Formula  Symmetry  Case  Theory  Remark  Atomic volume [Å³/atom]  expt.
WMoGe₂Si₂  P4/mmm, No. 123  -  PBEsol  -  14.1  -
Li₂GaPTe  P4/mmm, No. 123  -  r2SCAN  -  20.1  -
rhombohedral BaTiO₃  -  [0001] axis strained uniaxially by -0.8%  CHGNet 0.3.0+D3(BJ) (machine-learned potential)  -  13.1  unstrained BaTiO3 (R3m): volume 12.84 Å³/atom (diffraction)
ordered Zn₀.₇₅Cd₀.₂₅Te  P6₃mc, No. 186  -  PBEsol  -  29.4  -
ZrS2  Pa-3  -  r2SCAN  -  21.2  -
CoNiIn₅Sn  P4mm, No. 99  at 1.5 gigapascals  SevenNet-0 (machine-learned potential)  -  20.8  -
Lu3Mn6Sb2  Im-3m  -  PBE  -  18.4  -
SnGe₃HfSiN₈  Pm, No. 6  [100] axis strained uniaxially by +0.75%  MACE-MPA-0 (machine-learned potential)  -  13.7  -
MnFe₃  C2/m, No. 12  at 2 gigapascals  PET-OMat-S (machine-learned potential)  -  10.3  -
trigonal Mg₃Sb₂  -  -  PW91  -  26.9  volume 26.18 Å³/atom (diffraction)
MgLuIn₃Tl₃  P4̄m2, No. 115  -  PBEsol  -  24.7  -
TiGeO₄  F4̄3m, No. 216  at 6 gigapascals  rigid-ion Morse (force field)  -  20.9  -
Ruddlesden-Popper Ba₃Zr₂S₇  I4/mmm, No. 139  (001) plane strained biaxially by -2.4%  PBE  -  26.1  unstrained Ba3Zr2S7 (I4/mmm): volume 26.55 Å³/atom (295 K, diffraction)
Ga2AlAs3  Cm  -  PBEsol  -  23.0  -
ordered Cd₀.₅Hg₀.₅Se  P4̄m2, No. 115  (001) plane strained biaxially by -1.5%  PET-OMat-S (machine-learned potential)  -  30.1  -
FePdNi2  Pmm2  -  PBEsol  -  11.8  -
ordered Ge₂.₅Si₀.₅N₄  R3̄m, No. 166  (0001) plane strained biaxially by -0.8%  PET-OMat-S (machine-learned potential)  -  9.8  -
rock salt SnSe  Fm3̄m, No. 225  -  LDA  -  25.7  volume 27.27 Å³/atom (diffraction)
NbW₂Mo₂  Fmmm, No. 69  (100) plane strained biaxially by +2%  PBEsol  -  16.3  -
ordered Si₀.₅Ge₀.₂₅Sn₀.₂₅  P4̄m2, No. 115  (001) plane strained biaxially by +2.4%  LAK  -  26.0  -
MnSe  P6₃/mmc, No. 194  (112̄0) plane strained biaxially by +1.2%  PBEsol  not the ground state  17.7  unstrained MnSe (P63mc): volume 24.70 Å³/atom (diffraction)
CoPtCu₂  Pmmm, No. 47  -  EAM (force field)  -  11.9  -
Ta₃SiC₄  P4̄3m, No. 215  [001] axis strained uniaxially by +1%  r2SCAN  -  13.2  -
Fe5Co4Ni  R-3m  +1.5% biaxial strain in the (0001) plane  MACE-MPA-0 (machine-learned potential)  -  11.9  -